Simulation summary

Within PBE, CoRu<sub>2</sub> (P-3m1, no. 164) is found to have a DOS near E<sub>F</sub> (about ±0.2 eV) of 1.368 states/eV per atom, a mean Fermi speed of 3.920 10⁵ m/s, a degree of spin polarisation around E<sub>F</sub> of 1.58 % and a maximum atom-resolved spin moment of 1.020 μ_B. Within PBE, MoGeSi (Cmcm) (-1% biaxial strain in the (010) plane) is found to have a DOS near E<sub>F</sub> (about ±0.2 eV) of 0.148 states/eV per atom, a ΔE vs. the undeformed cell of 4.005 meV/atom and a mean in-plane stress σ<sub>∥</sub> (positive = tensile) of -4.324 GPa. Within PBE, Hf<sub>4</sub>CN (I-4m2, no. 119) (biaxially strained by -2.25% in the (001) plane, cell otherwise fixed) is found to have a DOS near E<sub>F</sub> (about ±0.2 eV) of 0.358 states/eV per atom. Ti<sub>4</sub>Si<sub>3</sub>Ge (P2/m, no. 10) (uniaxial [001] strain of -1.6%) was studied in PBE, where its DOS near E<sub>F</sub> (about ±0.2 eV) equals 0.506 states/eV per atom. tungsten triselenide (WSe<sub>3</sub>) (P4/nmm, no. 129) was studied in PBEsol (remark: doubtful), where its DOS near E<sub>F</sub> (about ±0.2 eV) equals 0.308 states/eV per atom. Within LDA, CeCu2SiGe (I4mm) (+1.6% biaxial strain in the (100) plane) (remark: doubtful) is found to have a DOS near E<sub>F</sub> (about ±0.2 eV) of 1.189 states/eV per atom and a degree of spin polarisation around E<sub>F</sub> of 62.79 %. Within LAK, Sn2GeSi (P3m1) (+2% uniaxial strain along [0001]) is found to have a DOS near E<sub>F</sub> (about ±0.2 eV) of 0.203 states/eV per atom. Zr<sub>4</sub>WC<sub>5</sub> (R-3m, no. 166) (biaxially strained by +2% in the (0001) plane, cell otherwise fixed) was studied in vdW-DF-C09, where its DOS near E<sub>F</sub> (about ±0.2 eV) equals 0.247 states/eV per atom, its ΔE vs. the undeformed cell equals 19.06 meV/atom and its mean in-plane stress σ<sub>∥</sub> (positive = tensile) equals 11.69 GPa. LaIrIn<sub>5</sub> (P4/mmm, no. 123) was studied in PBEsol, where its DOS near E<sub>F</sub> (about ±0.2 eV) equals 0.329 states/eV per atom. TiTaN (Cmmm, no. 65) (+5.4% [100]/[001] shear strain) was studied in WC+SOC, where its DOS near E<sub>F</sub> (about ±0.2 eV) equals 0.564 states/eV per atom. niobium (Nb) (Im-3m, no. 229) was studied in r2SCAN, where its DOS near E<sub>F</sub> (about ±0.2 eV) equals 1.469 states/eV per atom, its mean Fermi speed equals 5.743 10⁵ m/s, its orientationally averaged unscreened plasma frequency equals 9.177 eV and its direction-averaged resistivity scaling figure of merit (ρ<sub>0λ</sub>) equals 3.999 10⁻¹⁶ Ω m². Experimentally, Nb (Im-3m) has a plasma energy of 7.21 eV (from infrared Drude fit, optical) and a product of resistivity and mean free path of 3.7 10⁻¹⁶ Ω m² (the empirical constant of Goodman and Kuhn). Within PBEsol, Fe2P-type palladium silicide (uniaxial [1-100] strain of -2.4%) is found to have a DOS near E<sub>F</sub> (about ±0.2 eV) of 0.210 states/eV per atom, a ΔE vs. the undeformed cell of 2.746 meV/atom and an applied uniaxial stress (σ > 0 for tension) of -2.609 GPa.